Computed values

B2 RuAl [Pm-3m] was studied in HSE06+D3, where its a equals 2.935 angstrom. In the lab, it shows a = 2.992 Å (diffraction). NaCeP2Se6 [P2_1/c, No. 14] was studied in HSE06+D3, where its a equals 11.947 angstrom, its lattice constant b equals 7.566 angstrom, its length of lattice vector c equals 11.487 angstrom and its β angle equals 112.00 deg. CsSc(SeO3)2 [Pnma, No. 62] was studied in r²SCAN+D3, where its a equals 17.429 angstrom, its lattice constant b equals 5.621 angstrom and its length of lattice vector c equals 6.911 angstrom. In experiments on it, a = 17.48, b = 5.604, c = 6.992 Å (298 K, diffraction, on the paper's own axes). LaIr2 [Fd-3m, No. 227] was studied in r²SCAN+rVV10, where its a equals 7.672 angstrom. Experimentally, it has a = 7.694 Å (single crystal, single-crystal X-ray diffraction). TlBiS2 [R-3m] was studied in optB88-vdW, where its a equals 4.147 angstrom and its length of lattice vector c equals 22.161 angstrom. As measured, it has a = 4.104, c = 21.93 Å (X-ray diffraction). HgIn2Se4 [I-4] was studied in RPBE, where its a equals 6.158 angstrom and its length of lattice vector c equals 12.016 angstrom. In experiments on it, a = 5.764, c = 11.8 Å. Within PBE0, CdCl2-type NiCl2 is found to have an a of 3.491 angstrom and a length of lattice vector c of 19.877 angstrom. Measurements on it find a = 3.48 Å. Within HSEsol, KCl is found to have an a of 6.240 angstrom. Experiment gives it a = 6.28 Å (298 K, x-ray diffraction). CaC2-type LuC2 was studied in HSE06, where its a equals 3.586 angstrom and its length of lattice vector c equals 6.041 angstrom. In the lab, it shows a = 3.563, c = 5.964 Å (diffraction). Within AM05, NaFeO2 [Pna2_1, No. 33] is found to have an a of 5.674 angstrom, a lattice constant b of 7.017 angstrom and a length of lattice vector c of 5.419 angstrom. In experiments on it, a = 5.672, b = 7.136, c = 5.377 Å (diffraction, on the paper's own axes). Sr2Bi2O5 [Pnma, No. 62] was studied in rVV10, where its a equals 14.464 angstrom, its lattice constant b equals 6.248 angstrom and its length of lattice vector c equals 7.699 angstrom. In experiments on it, a = 14.293, b = 6.172, c = 7.651 Å (XRD, on the paper's own axes). Within B3LYP, GdRu2 [P63/mmc] is found to have an a of 5.300 angstrom and a length of lattice vector c of 9.155 angstrom. In experiments on GdRu2 (P63/mmc), a = 5.276, c = 8.904 Å (MgZn2 type (C14)). BaV2O5(SeO3) [Pnma] was studied in r²SCAN0, where its a equals 14.035 angstrom, its lattice constant b equals 5.323 angstrom and its length of lattice vector c equals 8.978 angstrom. Measurements on BaV2O5(SeO3) (Pnma) find a = 13.929, b = 5.379, c = 8.985 Å (296 K, diffraction, on the paper's own axes). Within r²SCAN0, HoAu2 [I4/mmm, No. 139] is found to have an a of 3.686 angstrom and a length of lattice vector c of 8.944 angstrom. As measured, HoAu2 (I4/mmm) has a = 3.675 Å (C11 type). Within PBE, Pb3(B3O7)(NO3) [Pnma, No. 62] is found to have an a of 10.685 angstrom and a lattice constant b of 8.216 angstrom. Measurements on it find a = 10.348, b = 7.891, c = 11.212 Å (293 K, diffraction, on the paper's own axes). Zr5Pb3 [P6_3/mcm, No. 193] was studied in optB86b-vdW, where its a equals 8.595 angstrom and its length of lattice vector c equals 5.828 angstrom. Experimentally, it has a = 8.529, c = 5.864 Å (D8_8).